[r2SCAN+D3(BJ)] HgS2Se2Zn3 (#156): elastic tensor component C33 = 129.0 GPa, elastic tensor component C44 = 21.96 GPa, Poisson's ratio (Voigt–Reuss–Hill average) = 0.332, isotropic aggregate VP = 4.220 km/s, polycrystalline shear wave velocity = 2.119 km/s, Debye temperature derived from elastic moduli = 251.4 K
[PET-OMAD-S (machine-learned potential)] Ge7Si4Sn5 (#156): lowest optical phonon frequency at Γ (imaginary shown as negative) = 22.52 cm-1
[PBE] La2LuO6Y (#6), uniaxially strained by -3.6% along [010]: energy relative to the unstrained structure = 0.810 meV per atom, σ_uniaxial (tensile > 0) = -0.428 GPa
[GLLB-SC] NaCl-type strontium monoselenide, biaxially strained by +1% in the (001) plane (remark: doubtful): average electron effective mass = 0.41 m_0
[PBE+D3(BJ)] NiZnNBr (R3m) (remark: not the ground state): formation energy per atom = 0.16 eV atom⁻¹
[PBE] Al2AsBN4 (#6): D_calc = 4.141 g cm⁻³, average nearest-neighbor distance = 1.767 angstrom, lattice constant a = 5.192 angstrom, lattice parameter b = 2.891 angstrom, c-axis length = 5.228 angstrom, conventional-cell β = 90.50 °
[PBE] wurtzite gallium monoarsenide: average volume per atom = 24.0 Å³ per atom [experiment: GaAs (F-43m): volume 22.59 Å³/atom (diffraction)]
[PBEsol] hafnium(III) nitride (HfN) (#225), using the TiN cell parameters: DOS within ~0.2 eV of EF = 0.243 states/eV per atom, avg. Fermi velocity vF = 12.86 10⁵ m/s
[LDA] AgAl4CuNi2 (#123): D_calc = 6.511 g cm⁻³, average nearest-neighbor distance = 2.522 angstrom, lattice constant a = 4.141 angstrom, c-axis length = 5.900 angstrom, mean distance between the copper site and the 8 closest atoms = 2.501 angstrom
[PBE] GeN8Si2Sn3 (#6), biaxially strained by +2% in the (100) plane: lattice constant a = 8.266 angstrom, lattice parameter b = 3.268 angstrom, c-axis length = 8.516 angstrom, D_calc = 4.999 g cm⁻³, average nearest-neighbor distance = 1.865 angstrom, minimum first-shell coordination distance d_min of N = 1.740 angstrom
[PBE0@PBE] LiO4Br, sheet, on the lattice of LiO4I: CBM depth below vacuum = 3.57 eV
[rVV10] FeTe (Cmcm), on the lattice of VTe: DOS within ~0.4 eV of EF = 1.474 states/eV per atom, maximum spin magnetic moment on a single atom = 2.329 μB [experiment: unstrained FeTe (P4/nmm): ordered moment 2 μB (for Fe, approximate, slightly off-stoichiometric)]
[PBEsol] CuORb (#139), I-4m2 starting geometry: average volume per atom = 21.4 Å³ per atom [experiment: volume 22.04 Å³/atom (diffraction)]
[PBE+D3(BJ)] trigonal Se (P3221), -1.5% uniaxial strain along [11-20]: lattice constant a = 4.059 angstrom, c-axis length = 5.149 angstrom, D_calc = 5.409 g cm⁻³, average nearest-neighbor distance = 2.446 angstrom, minimum first-shell coordination distance d_min of Se = 2.444 angstrom, longest Se–neighbour distance in the first coordination sphere = 2.449 angstrom [experiment: unstrained Se (P3121): a = 4.3, c = 4.89 Å (diffraction); unstrained Se (hexagonal (metallic), P3121): density 4.79 g/cm³]
[PBEsol] As2In5Sb3 (#160), 2 GPa: average volume per atom = 31.3 Å³ per atom
[PET-OMat-S (machine-learned potential)] Hg2Ti3Zr3 (#155) (remark: without LO-TO splitting): highest phonon wavenumber at q = 0 (without LO–TO splitting) = 267 cm-1
[PBE] wurtzite copper monochloride: D_calc = 4.115 g cm⁻³, average nearest-neighbor distance = 2.333 angstrom, lattice constant a = 3.820 angstrom, c-axis length = 6.324 angstrom, mean distance between the copper site and the 4 closest atoms = 2.350 angstrom [experiment: a = 3.91, c = 6.42 Å (wurtzite, 298 K); CuCl (γ, zincblende, F-43m): density 4.14 g/cm³]
[PBE] NiPd2RuSi4 (#6), uniaxially strained by -1.2% along [100]: average volume per atom = 14.0 Å³ per atom
[LDA] CoRh (#187), biaxially strained by +3% in the (0001) plane: DOS within ~0.2 eV of EF = 1.156 states/eV per atom, avg. Fermi velocity vF = 3.380 10⁵ m/s, spin polarization near the Fermi level = -8.94 %, maximum spin magnetic moment on a single atom = 1.892 μB
[revTPSS] NbReS2Se2 (#160), biaxially strained by +3% in the (0001) plane (remark: doubtful: the average over energy may be far from the value at the Fermi level itself, and can even change the other way): DOS within ~0.2 eV of EF = 0.646 states/eV per atom
[PBEsol] Cd2Ga3InO8 (#166) (remark: without LO-TO splitting): highest phonon wavenumber at q = 0 (without LO–TO splitting) = 656 cm-1
[PBEsol] Ge2Si3 (C2/m), +2.4% biaxial strain in the (001) plane, other dimensions held: average nearest-neighbor distance = 2.412 angstrom, minimum first-shell coordination distance d_min of Si = 2.382 angstrom, longest Si–neighbour distance in the first coordination sphere = 2.450 angstrom
[PET-OMAD-S (machine-learned potential)] CaF4Sr (#166), biaxially strained by -1.5% in the (0001) plane (remark: without LO-TO splitting): highest phonon wavenumber at q = 0 (without LO–TO splitting) = 313 cm-1
[PBEsol] hexagonal FH4N: lattice constant a = 4.399 angstrom, c-axis length = 7.146 angstrom, D_calc = 1.027 g cm⁻³, average nearest-neighbor distance = 1.153 angstrom [experiment: a = 4.439, c = 7.165 Å (wurtzite, 298 K), density 1.015 g/cm³ (solid, 298 K)]